Computed values

* B1 CaSe: r²SCAN+rVV10 volume 26 Å3/atom
* CdSc2O4 in Fd-3m: r2SCAN volume 13 Å3/atom
* MnFeNi2B4 in Pmm2: r2SCAN volume 8 Å3/atom
* CoHfTe in F-43m: r2SCAN volume 18 Å3/atom
* KSe3 in C2: r²SCAN+rVV10 volume 30 Å3/atom
* ordered CuGa0.5Al0.5O2 in P-3m1: r2SCAN volume 10 Å3/atom
* LiVS2 in P31m: r²SCAN+rVV10 volume 16 Å3/atom; vs experiment: LiVS2 (P-3m1): volume = 15.19 Å³/atom (diffraction)
* Hf3ZrC2 in R-3m: r2SCAN volume 17 Å3/atom
* LN-type ZnTiO3: HSEsol volume 10 Å3/atom
* Mg2AsN3 in Cmc21: HSE06 volume 12 Å3/atom
* ordered In0.5Ga0.5Te in Pm: HSE06+D3 volume 31 Å3/atom
* BeRuNOF5 in P-1: optB86b-vdW volume 13 Å3/atom
* Mg6GeSb in P4/nmm: r2SCAN volume 24 Å3/atom
* Zr4N4SeBr2 in R-3m: r²SCAN+D4 volume 17 Å3/atom
* Ti4Ag9C3 in P-3m1: r2SCAN volume 15 Å3/atom
* BaAcGaTiO6 in F-43m: r²SCANh volume 12 Å3/atom